Simulation summary

When triclinic Te2Se (P1) is calculated with PW91 (remark: doubtful: the gap is so narrow that the bands may be crossed or inverted), the theoretical band gap is 0.05 eV.

When a sheet of Bi4TeS5 is calculated with PBE0@PBE, the theoretical band gap is 2.20 eV.

When Hf2ZrSe6 (C2/m) is calculated with HSE06@PBE, the theoretical band gap is 0.95 eV.

When CuBS2 (I-42d) is calculated with DFT-HSE06, the theoretical band gap is 2.77 eV. Measurements on it find a band gap of 3.61 eV (powder, UV-Vis diffuse reflectance).